First-principles data

Experimentally, Na4FeO3 (Cc) has a = 10.967, b = 5.82, c = 8.224 Å (diffraction, on the paper's own axes). Experimentally, unstrained Na4FeO3 (Cc) has a density of 2.75 g/cm³ (single crystal). We ran DFT-r2SCAN on the sodium iron oxide Na4FeO3 [Cc] (-1% [001] uniaxial strain) and found that its cell length a is 10.84 Å, its unit-cell parameter b is 5.771 Å, its c is 8.109 Å, its theoretical density is 2.801 g cm⁻³, its mean nearest-neighbour (NN) spacing is 2.071 Å and its shortest Fe nearest-neighbour distance is 1.859 Å.